AlGaN2 [Pmc2_1]; hybrid DFT (HSE06); calculated band-gap energy 4.4 eV
In2GaAlAs4 [Cm]; DFT (LDA); calculated band-gap energy 0.2 eV
Zn2SeTe [R3m]; DFT (LDA); calculated band-gap energy 0.3 eV [experiment: ZnSe0.5Te0.5 (alloy, F-43m): band gap 2.12 eV]
Pt3Cu [I4/mmm]; DFT-PBEsol; calculated band-gap energy 0.0 eV
TiMoS3Te [P3m1], at 4 GPa; HSEsol; calculated band-gap energy 0.0 eV
Lu3TlC [Pm-3m]; DFT-PBEsol; calculated band-gap energy 0.0 eV
HfZrO4 [Pmn2_1], ε_[100] = -3%, uniaxial; DFT (r2SCAN); calculated band-gap energy 3.3 eV
Ca2Sn2SiP [P4mm]; hybrid DFT (HSE06); calculated band-gap energy 0.0 eV
Bi2O2S [Pnnm], pressurized to 16 GPa; LAK; calculated band-gap energy 1.5 eV
Ga2Se2S [Cm]; vdW-DF3-opt1; calculated band-gap energy 0.7 eV
CsLiAg2Te2 [P-3m1]; DD-r2SCANH; calculated band-gap energy 1.7 eV
Ag3PS4 [Pmn2_1]; hybrid DFT (HSE06); calculated band-gap energy 2.3 eV [experiment: band gap 2.43 eV (powder, diffuse reflectance)]
BeCu2SnSe2S2 [C2]; evGW@r2SCAN; calculated band-gap energy 1.4 eV
Co2Al2Si [P-3m1], +2% uniaxial strain along [0001]; HISS; calculated band-gap energy 0.0 eV
NaLi2YP2 [P-3m1], lattice fixed to that of NaLi2AcP2; DD-RSH-CAM; calculated band-gap energy 1.3 eV
GeSi7 [Pm]; B1WC (remark: doubtful); calculated band-gap energy 1.0 eV